DFT results

HfSnGe4Si2O16 in Cm; HSE06@PBE; calculated bandgap 4.03 eV
β-silicon nitride in P6_3/m; PET-OMat-S+D3(BJ) (machine-learned potential); cell volume per atom 10.4 Å3/atom [measured: volume 10.39 Å³/atom (150 K, diffraction)]
3R-tungsten disulphide, ultrathin sheet, 1-layer; SCAN; calculated minimum direct energy gap 1.969 eV [measured: bulk WS2 (3R, R3m): smallest direct gap 2.06 eV (77 K, A exciton transition energy, exciton binding not added)]
Al2 In3 N6 Sc1(010) surface in C2/m, 4.7 Å thick film; GGA-PBEsol; avg. NN distance rNN 2.078 Å; separation of the film's two opposite outermost atomic planes 3.474 Å; shortest interatomic distance d_min 1.955 Å
caesium oxide (Cs2O) in R-3m, neutral Cs vacancy, oxygen-rich, 36 atoms/cell; r²SCAN (remark: doubtful: it includes the strain energy of another functional's geometry); formation energy 0.57 eV
rhodium metal (Rh), slab model of the (111) surface, about 9 Å thick, with cobalt in place of the outermost rhodium; GGA-PBE; electron work function 4.69 eV
As2 Ca1 Pd2(100) surface in I4/mmm, 8.6 Å thick film; GGA-PBEsol; density of states N(E) averaged over approximately EF ± 0.2 eV 0.437 states/eV per atom
S2 Se4 Zr3 in P-3m1, As atom occupying a S lattice site, 1 out of 8; r²SCAN (remark: doubtful); net μ_spin per cell 0.309 μ_B; highest spin magnetic moment among all atomic sites 0.059 μ_B
Cu2 In1 O4 Sc1 in C2/m; GGA-PBEsol (remark: doubtful); harmonic mean of the directional hole effective masses 3.303 m₀
ordered W0.5Mo0.5N in P-6m2; GGA-PBEsol; cell parameter a 2.844 Å; unit cell dimension c 5.707 Å; theoretical density 12.78 g/cc; avg. NN distance rNN 2.163 Å; shortest interatomic distance d_min 2.150 Å
InGaSb2 in P3m1, (11-20) surface, 8.9 Å film; WC; E_vac − E_CBM 3.70 eV
BiP in R3m, (11-20) surface, 10.2 Å film; PET-OMAD-S (machine-learned potential); surface energy per unit area 0.71 J/m2